DFT results

Task: estimate the DFT (PBEsol) result for Ba2Cu2CoO2S2 (I4/mmm).
Answer: calculated band gap 0.00 eV

Q: What does DFT-LDA give for tetragonal AlAs (P4₂/mnm)?
A: The calculated band gap is 1.29 eV.
As measured, AlAs (F-43m) has a band gap of 2.16 eV (298 K).

Task: estimate the r2SCAN meta-GGA result for cubic CaIn₂O₄ (Fd3̄m) (at the lattice parameters of CaY₂O₄).
Answer: calculated band gap 2.12 eV
Experimentally, unstrained CaIn2O4 (orthorhombic, Pnma) has a band gap of 3.88 eV (powder, diffuse reflectance).

Task: estimate the QSGW result for cubic K₂LiAlH₆ (pressurized to 3 GPa).
Answer: calculated band gap 5.93 eV